DFT results

When Er1 Ga2 in P6/mmm is calculated with r²SCAN, the stiffness matrix element C11 is 201 GPa, the stiffness matrix element C12 is 67.3 GPa, the stiffness matrix element C13 is 33.3 GPa, the stiffness matrix element C33 is 127 GPa and the stiffness matrix element C44 is 58.1 GPa.
When K2SiF6 (Fm-3m) is measured, the optical gap is 9.6 eV (powder, 7.3 K, exciton peak in synchrotron VUV luminescence excitation spectrum). We ran HSE06 on demartinite (KSF) and found that its calculated direct band gap is 9.97 eV and its calculated energy gap including spin-orbit interaction is 9.96 eV.
When Ir1 Mg1 O6 Zn2 in R3 is calculated with r²SCAN, the atomization energy per atom with SOC is 4.32 eV/atom.
We ran r²SCAN on Rh6 Zn1 Zr5 in Immm and found that its electric field gradient (EFG) Vzz at zinc nuclei is 0.83 ×10²¹ V/m², its Zn-site field-gradient asymmetry parameter is 0.38, its absolute value of eQV_zz/h at the zinc nucleus is 2.45 MHz and its highest pure quadrupole resonance frequency of zinc is 0.715 MHz.